Computed values

With PBE+D3(BJ), we obtain for an iodine dopant on a tellurium site in ZrHf2Se5Te (space group P3m1, no. 156) (1 in every 4 substituted) an a-axis lattice constant of 3.742 Å, a lattice constant c of 18.51 Å, an avg. dopant–NN distance (3 neighbors) of 2.925 Å and a relative change in mean atomic volume of 0.120 %.
Calculations on Sb substituting for Bi in CsBi2 (space group Fd-3m) (25% Sb) with PBEsol (remark: doubtful: the k-mesh, or the interpolation on it, may be too coarse) yield an a-axis lattice constant of 9.549 Å, an avg. dopant–NN distance (6 neighbors) of 3.296 Å and a relative change in mean atomic volume of -3.073 %.
Calculations on a carbon dopant on an arsenic site (site 1 of 3) in ordered InP0.25As0.75 (space group R3m, no. 160) (1 in every 12 substituted) with r2SCAN yield an a-axis lattice constant of 4.227 Å, a lattice constant c of 41.62 Å, an avg. dopant–NN distance (4 neighbors) of 2.239 Å and a relative change in mean atomic volume of -3.360 %.
With PBEsol, we obtain for NiCoIrSi6 (space group Imm2, no. 44) an a-axis lattice constant of 3.824 Å, a cell length b of 5.527 Å, a lattice constant c of 11.51 Å, a volumetric mass density of 6.531 g/cm³, a mean NN distance of 2.321 Å and a shortest interatomic distance of 2.296 Å.
Experiment gives GaSe (P-6m2) a = 3.743, c = 15.919 Å (diffraction). With r2SCAN+D3(BJ), we obtain for ε-GaSe an a-axis lattice constant of 3.755 Å and a lattice constant c of 16.05 Å.
With rev-vdW-DF2, we obtain for MgPbO2 (space group P4mm) an a-axis lattice constant of 3.996 Å, a lattice constant c of 13.50 Å, a volumetric mass density of 6.088 g/cm³, a mean NN distance of 2.146 Å and an average layer-to-layer distance of 13.50 Å.
Calculations on Zr substituting for Ta in TaCuS2 (space group P63mc) (1 in 8) with PBE yield an a-axis lattice constant of 3.412 Å, a lattice constant c of 13.23 Å, an avg. dopant–NN distance (6 neighbors) of 2.558 Å and a relative change in mean atomic volume of 1.347 %.
With PBEsol, we obtain for a bromine dopant on a selenium site in ordered Mg0.5Cd0.5S0.5Se0.5 (space group R3m, no. 160) (25% Br-doped) an a-axis lattice constant of 4.220 Å, a lattice constant c of 20.41 Å, an avg. dopant–NN distance (4 neighbors) of 2.816 Å and a relative change in mean atomic volume of 3.847 %.